Compound; Space group; Case; Theory; Remark; Maximum local spin moment [μ_B]; experimental value
CsCl-type uranium arsenide; -; (110) face, 12.2 Å thick film; DFT-PBEsol; doubtful: the result may have an error that comes from the set-up or the analysis; 2.242; -
orthorhombic CaSr5; No. 59; point defect Zr_Ca, substitution level 1/4; DFT-HSE06; -; 1.446; -
orthorhombic plutonium triiodide; No. 63; -; rVV10; -; 4.974; -
monoclinic CrSrBaO4; No. 11; (100) face, 11.1 Å thick film; HSEsol; -; 1.596; -
Cu2Te2O5Cl2; P-4; -; DFT-r2SCAN; not the ground state; 0.659; ordered moment = 0.88 μB (single crystal, for Cu, 2 K, single-crystal neutron diffraction with polarimetry)
VRbBr3; -; thin film exposing the (10-10) face, approx. thickness 13 Å, Cs instead of the outermost Rb; DFT-r2SCAN; -; 2.643; -
monoclinic CrSc2F8; No. 12; (110) face, 15.3 Å thick film; r²SCAN+rVV10; -; 3.267; -
monoclinic RhLi2K2O4; No. 12; -; DFT-PBEsol; -; 0.538; -